compound & space group & system & functional & remark & result & expt. \\
\hline
RuZrH$_3$ & No. 63 & - & r²SCAN+rVV10 & - & formation energy -0.47 eV per atom & - \\
Zn$_4$SrO$_5$ & No. 156 & - & r²SCAN+rVV10 & - & formation energy -1.78 eV per atom & - \\
MgPdAl & P63/mmc & - & r²SCAN & - & bulk modulus 103 GPa & - \\
GeAs$_4$Se$_7$ & No. 164 & - & r²SCAN+rVV10 & - & magnetic moment 0.00 μB per atom & - \\
SrMn2As2 & I4/mmm & (001) surface & r²SCAN & may be polar & surface energy 1.25 J/m² & - \\
V$_3$InO$_9$ & No. 15 & - & DD-r²SCANH with spin-orbit coupling & - & excess of the least direct gap over the band gap by DD-r2SCANH 0.02 eV & - \\
ZnAu$_2$Mg$_3$(11-20) surface & No. 164 & - & r²SCAN & - & surface energy 0.87 J/m² & - \\
Sn$_2$In$_2$CuAgS$_8$ & No. 20 & - & r²SCAN+rVV10 & - & formation energy -0.59 eV per atom & - \\
RhNi$_2$Zr & No. 123 & - & r²SCAN & - & volume 13.7 Å³ per atom & - \\
Ag2Ga2SeS3 & C2 & (001) surface & r²SCAN & - & surface energy 0.42 J/m² & - \\
MgPb$_2$Ca$_5$Br$_{16}$ & No. 8 & - & HSEsol & - & volume 34.1 Å³ per atom & - \\
ZrNbPd6 & P4/mmm & - & r²SCAN & - & density 10.88 g/cm³; energy above competing phases 96 meV/atom; cohesive energy 5.14 eV/atom; states at Fermi level 0.61 per eV per atom & - \\
BaGeSi & No. 198 & - & r²SCAN & - & formation energy -0.50 eV per atom & - \\
Sn$_{32}$LiTe$_{32}$ & No. 215 & non-spin-polarized & r²SCAN+rVV10 & - & formation energy -0.28 eV per atom & - \\
SnHgAg$_2$SeS$_3$ & No. 8 & - & HSE & - & magnetic moment 0.00 μB per atom & - \\
Th$_5$Pr$_3$As$_8$ & No. 166 & $\mathrm{B_{i}}$ defect & r²SCAN+rVV10 & sensitive to the k-mesh & binding energy of one added B atom -2.31 eV & - \\
Pd15InBi4 & P4/mmm & (115) surface & r²SCAN & - & surface energy 0.95 J/m² & - \\
Zn2TeO5 & C2/c & (100) surface & HSE06, as a correction to r²SCAN+rVV10 & - & ionisation energy by HSE06 8.50 eV; electron affinity by HSE06 5.13 eV & - \\
SnAl$_3$Ca$_2$(11-23) surface & No. 166 & - & r²SCAN & - & surface energy 0.91 J/m² & - \\
CuAuInAlSe4 & I-4 & - & HSE06+D3 & - & calculated least direct gap 1.07 eV; calculated band gap with spin-orbit coupling 1.02 eV; density 6.35 g/cm³ & - \\
In$_2$SbS & No. 123 & - & r²SCAN+rVV10 & - & shear modulus 34 GPa; Young's modulus 88 GPa & - \\
BeFe$_2$Si & No. 139 & - & r²SCAN & - & magnetic moment 0.00 μB per atom & - \\
ZrTi7N8 & Fm-3m & - & GGA-PBEsol & - & formation energy -1.89 eV per atom & - \\
Cd$_3$Co$_2$Tm$_4$ & No. 10 & - & r²SCAN & - & bulk modulus 66 GPa & - \\
TaSc$_4$N$_5$ & No. 71 & - & r²SCAN+rVV10 & - & shear modulus 188 GPa; Young's modulus 449 GPa & - \\
Cd(H$_2$PO$_3$)$_2$·H$_2$O & No. 2 & - & r²SCAN+rVV10 & - & calculated band gap 5.77 eV & - \\
Y$_4$CS$_3$ & No. 139 & - & r²SCAN & - & calculated band gap 0.00 eV & - \\
ilmenite-type magnesium titanium trioxide & - & non-spin-polarized & r²SCAN+rVV10 & - & volume 10.2 Å³ per atom & MgTiO3 (R-3): volume 10.25 Å³/atom (diffraction) \\
ScAl$_3$ (scandium trialuminide) & No. 194 & - & r²SCAN & - & magnetic moment 0.00 μB per atom & - \\
2H-silver indium oxide & No. 194 & - & r²SCAN+rVV10 & - & formation energy -1.27 eV per atom & - \\
La6Ir3Ga & P21/m & - & r²SCAN & - & calculated band gap 0.00 eV & - \\
layered perovskite Sr2RuO4 & I4/mmm & - & GGA-PBEsol & - & shear modulus 68 GPa; Young's modulus 178 GPa & shear modulus 66.79 GPa (single crystal, 295 K) \\